DFT results

We ran AM05 on LuOH [R-3m] and found that its computed band-gap energy is 2.58 eV. When Ba2LuSbO6 [Fm-3m] is calculated with LDA (VWN), the computed band-gap energy is 3.50 eV. We ran CAM-B3LYP on ordered BeBr1.5I0.5 [Cm, #8] (on the lattice of Be2Cl3I) and found that its computed band-gap energy is 8.82 eV. When Ca2SiO4 [C2/c] is calculated with HSE06 hybrid DFT, the computed band-gap energy is 6.36 eV. When NbMoSi4 [C2/m] (at 6 GPa) is calculated with HSE06 hybrid DFT, the computed band-gap energy is 0.00 eV. We ran r2SCAN-L on hafnium zirconium lithium nitride (Hf2ZrLiN) [P4/mmm, #123] and found that its computed band-gap energy is 0.00 eV. When PdNi2Al intermetallic [P4/mmm, #123] (-1% uniaxial strain along [001]) is calculated with HISS, the computed band-gap energy is 0.00 eV. When TiRh2Al3 intermetallic [P4/mmm, #123] (+0.75% biaxial strain in the (001) plane) is calculated with HSE06 hybrid DFT, the computed band-gap energy is 0.00 eV. When GaBNAs [P-6m2, #187] (at 1.5 GPa) is calculated with r2SCAN meta-GGA, the computed band-gap energy is 0.21 eV. When barium aluminum gallium oxide (Ba2Al3GaO8) [P1, #1] is calculated with DD-RSH-CAM+SOC, the computed band-gap energy is 7.88 eV. We ran r2SCAN meta-GGA on Ca3S2Se [P-3m1, #164] and found that its computed band-gap energy is 2.58 eV. We ran HSE06 hybrid DFT on ordered In0.25Al0.75N [Pm, #6] (-2% biaxial strain in the (010) plane) and found that its computed band-gap energy is 3.68 eV. We ran r2SCANh+SOC on Cu2Sc2STe3 [C2, #5] and found that its computed band-gap energy is 0.35 eV. We ran DFT-LDA on YCoAl2 intermetallic [Cmcm, #63] (on the lattice of YCoIn2) and found that its computed band-gap energy is 0.00 eV. We ran HSE12 on zirconium molybdenum carbide (ZrMo5C6) [P4/mmm, #123] and found that its computed band-gap energy is 0.00 eV. We ran r2SCAN+SOC on AlPt intermetallic [P4/mmm, #123] and found that its computed band-gap energy is 0.00 eV. As measured, AlPt (cubic chiral B20 (FeSi type), P213) has a band gap of 0 eV (metallic, no gap). We ran LC-ωPBE on In6NP2As3 [P3m1] (-1% biaxial strain in the (0001) plane) and found that its computed band-gap energy is 3.81 eV. We ran HSEsol on CaNiPd intermetallic [Imma, #74] and found that its computed band-gap energy is 0.00 eV. When cesium strontium indium chloride (CsSrInCl6) [P312, #149] is calculated with HSE06 hybrid DFT, the computed band-gap energy is 5.29 eV. When magnesium copper antimonide (Mg2Cu3Sb) [P-3m1, #164] is calculated with HSE06 hybrid DFT, the computed band-gap energy is 0.00 eV. We ran r2SCAN meta-GGA on SrCaSSe [R3m, #160] and found that its computed band-gap energy is 2.63 eV. We ran HSE06 hybrid DFT on D022 VAl3 [I4/mmm] (+0.5% biaxial strain in the (110) plane) and found that its computed band-gap energy is 0.00 eV. We ran mTASK on ordered In0.75Ga0.25P [Pmm2, #25] (on the lattice of In3GaAs4) and found that its computed band-gap energy is 1.33 eV. When In0.75Ga0.25P (P63mc) is measured, the band gap is 1.6 eV (nanostructure, 10 K, photoluminescence assigned to band-to-band emission). We ran DFT (PBEsol) on Ag6N2O6SeS [R3] and found that its computed band-gap energy is 1.06 eV.